First-principles data

[MACE-MPA-0 (machine-learned potential)] hexagonal Ti2Zn [P6_3/mmc]: cell volume per atom = 16.2 A^3/atom
[rVV10] trigonal HfSe6SnZr [P312], (0001) in-plane biaxial strain of -1.5%: cell volume per atom = 26.0 A^3/atom
[r2SCAN+D3(BJ)+SOC] tetragonal LiNaRaSe4Sn [I-4], +1.2% axial strain in the [001] direction: cell volume per atom = 29.0 A^3/atom
[HSE06] tetragonal Ta3W2Zr [P4/mmm], +1% axial strain in the [001] direction: cell volume per atom = 18.1 A^3/atom
[PBEsol] monoclinic FeNi2Te4 [C2/m], (001) in-plane biaxial strain of +2%: cell volume per atom = 19.6 A^3/atom
[TM] tetragonal InLa2Te [P4/mmm]: cell volume per atom = 33.7 A^3/atom
[r2SCAN] cubic InN4Sc3 [Pm-3m], -3% axial strain in the [111] direction: cell volume per atom = 11.6 A^3/atom
[HSE06] orthorhombic Al3RhRu2 [Cmmm]: cell volume per atom = 13.1 A^3/atom
[PET-OMat-S (machine-learned potential)] trigonal SSn6Te5 [P-3m1], at a pressure of 4 GPa: cell volume per atom = 28.9 A^3/atom
[optPBE-vdW] tetragonal NbRuV2 [P4/mmm]: cell volume per atom = 14.6 A^3/atom
[vdW-DF3-opt2] orthorhombic Al2GaP3 [Imm2]: cell volume per atom = 20.6 A^3/atom
[r2SCAN] trigonal As2CaLaNi2 [P-3m1]: cell volume per atom = 19.9 A^3/atom
[HSE06] rhombohedral Al8Nb3Y [R3m]: cell volume per atom = 16.7 A^3/atom
[LDA] trigonal Sb2TeY3 [P-3m1]: cell volume per atom = 27.7 A^3/atom
[HSE06] orthorhombic Al3As3Ga2Sb2 [Imm2]: cell volume per atom = 25.4 A^3/atom
[HSE06] triclinic Ge4P4Ru [P1], (001) in-plane biaxial strain of +1.5%: cell volume per atom = 18.4 A^3/atom
[AM05] tetragonal Ir5Ni [P4/mmm]: cell volume per atom = 13.4 A^3/atom
[PET-OMAD-S (machine-learned potential)] monoclinic CGe2Si4Sn [Pm], (001) in-plane biaxial strain of +1%: cell volume per atom = 19.5 A^3/atom
[r2SCAN+rVV10] trigonal Mg8SeTe7 [P3m1]: cell volume per atom = 32.4 A^3/atom
[SevenNet-0 (machine-learned potential)] beta-ErH2 [Fm-3m]: cell volume per atom = 11.3 A^3/atom; vs lab value: volume 11.20 Å³/atom (diffraction)
[PET-OMat-S (machine-learned potential)] tetragonal AuIn2Ti [P4/mmm], -2.4% axial strain in the [001] direction: cell volume per atom = 19.5 A^3/atom
[SevenNet-l3i5 (machine-learned potential)] Si7C [P-4m2]: cell volume per atom = 17.7 A^3/atom
[MACE-MPA-0+D3(BJ) (machine-learned potential)] triclinic CdMgO3Zn [P1]: cell volume per atom = 13.3 A^3/atom
[GFN1-xTB (tight binding)] trigonal As2Ga3P [P3m1]: cell volume per atom = 23.5 A^3/atom
[r2SCAN] tetragonal AgNi2Zn [P4/mmm], at a pressure of 6 GPa: cell volume per atom = 12.2 A^3/atom
[PET-MAD-S 1.6 (machine-learned potential)] orthorhombic Al2GaInSb4 [Amm2]: cell volume per atom = 30.7 A^3/atom
[HSE06] tetragonal Cu2HgSe4Si [I-42m]: cell volume per atom = 22.8 A^3/atom
[PET-OMAD-S (machine-learned potential)] SnSi9 [I-4]: cell volume per atom = 21.2 A^3/atom
[PBEsol] BaSrMgB2S6 [Cm], -2% biaxial strain in the (100) plane: cell volume per atom = 20.6 A^3/atom
[LDA] trigonal PRb2SbSn2 [P3m1]: cell volume per atom = 32.8 A^3/atom
[WC] zinc-blende BSb: cell volume per atom = 17.8 A^3/atom
[r2SCAN] monoclinic LuRb2S4Sc [P2/m]: cell volume per atom = 25.3 A^3/atom